Simulation summary

Compound, Symmetry, Case, Method, Remark, Result, expt.
U2SbN2, P-3m1, -, r²SCAN, -, volume 19.2 Å³/atom, U2SbN2 (I4/mmm): volume = 18.67 Å³/atom (diffraction)
Sn3Hg3S2Te4, P4mm, keeping the Pb3Sn3S2Te4 lattice, r²SCAN, -, density of states within about 0.4 eV of the Fermi level 0.377 states/eV per atom, -
RuZrSb, P31m, -, r²SCAN, -, density of states within about 0.2 eV of the Fermi level 0.435 states/eV per atom, -
FePd5, Cmmm, -, GGA-PBEsol, -, lattice constant a 3.828 Å; lattice constant b 11.45 Å; lattice constant c 3.881 Å; density 11.48 g/cm³; mean distance to the nearest neighbour 2.672 Å, -
CuPt3Si6, R-3m, -, MACE-MPA-0 (machine-learned potential), -, bulk modulus 129 GPa, -
PtNi6Ge4, P3m1, -, PET-OMat-S (machine-learned potential), -, formation energy -0.23 eV/atom, -
CrO, P42/mmc, -, GGA-PBEsol, doubtful, hole mass (harmonic mean over directions) 6.072 m_e, -
PdSe2, P63/mmc, -, optB88-vdW, -, density of states within about 0.2 eV of the Fermi level 0.551 states/eV per atom, -
hexagonal Pt2Si, -, -, PET-OMat-S (machine-learned potential), -, volume 14.9 Å³/atom, Pt2Si (I4/mmm): volume = 15.49 Å³/atom (diffraction)
BaCaAg2Te2F2, P4mm, -, DFT-LDA, -, volume 21.2 Å³/atom, -
Pb8Co, P-62m, -, vdW-DF3-opt2, -, density of states within about 0.2 eV of the Fermi level 0.571 states/eV per atom, -
Ti2FeCu9, P4/mmm, -, optPBE-vdW, doubtful, net magnetic moment 0.37 μB/atom, -
Mo4Ti3Nb2, P-3m1, -, MACE-MPA-0 (machine-learned potential), -, bulk modulus 181 GPa, -
Zr3NO, R-3, -, GGA-PBEsol, -, formation energy -1.95 eV/atom, -
WNbO4, I41md, -, r²SCAN, -, formation energy -2.44 eV/atom, -
W5Cr2, C2/m, -, r²SCAN, -, density 16.48 g/cm³; mean distance to the nearest neighbour 2.648 Å; lattice constant a 9.747 Å; lattice constant b 3.093 Å; lattice constant c 6.915 Å; β of the conventional cell 98.38 °, -
PbRhSrBa, R3m, keeping the BaSrRhGe lattice, LAK, -, density of states within about 0.2 eV of the Fermi level 0.736 states/eV per atom; mean Fermi velocity 2.678 10⁵ m/s, -
In3Co4Mn, R-3m, "(0001) in-plane biaxial strain of +1.5%, no out-of-plane cell relaxation", r²SCAN, -, net magnetic moment 0.98 μB/atom, -
BiSc4Se3, Cmmm, -, SevenNet-0 (machine-learned potential), -, energy relative to the I4/mmm order -50.97 meV/atom, -
InGa6P4Sb3, Cm, -, GGA-PBEsol, -, reflectance at 589 nm 43.96 %; refractive index at 589 nm 4.527; extinction coefficient at 589 nm 1.328; refractive index at 193 nm 0.883; extinction coefficient at 193 nm 2.478, -
ZnSn4Se2Te3, R3m, -, AM05, doubtful: the gap is so narrow that the bands may be inverted, mean electron effective mass 0.20 m_e, -
stannite SnZnAg2S4, -, under 6 GPa, vdW-DF2, -, volume 23.1 Å³/atom, -
AgCN, R3m, -1% isotropic strain within the (11-20) plane, evGW0@r2SCAN, -, calculated band gap 6.03 eV, -
SnMnTl4F12, R-3m, under 8 GPa, DFT-LDA, -, net magnetic moment 0.17 μB/atom, -